We ran HSE06 on InS (Pnnm) (-1.5% uniaxial strain along [100]) and found that its lattice constant a is 4.808 Å, its lattice constant b is 10.58 Å, its lattice constant c is 3.959 Å, its density is 4.844 g/cm³, its mean distance to the nearest neighbour is 2.516 Å and its shortest distance from In to its first shell of neighbours is 2.516 Å. Measurements on InS (orthorhombic, Pnnm) find a = 4.451, b = 10.65, c = 3.946 Å (single crystal, 275 K, single-crystal X-ray diffraction, on the paper's own axes). Measurements on unstrained InS (Pnnm) find a density of 5.18 g/cm³.
We ran PBEsol on hexagonal Y3Ni2MnAl3 (P-62m, hexagonal) ((0001) biaxial strain, ε = -2.25%) and found that its lattice constant a is 6.762 Å, its lattice constant c is 4.041 Å, its density is 5.396 g/cm³, its mean distance to the nearest neighbour is 2.684 Å, its shortest distance from Mn to its first shell of neighbours is 2.599 Å and its longest distance from Mn to its first shell of neighbours is 2.840 Å.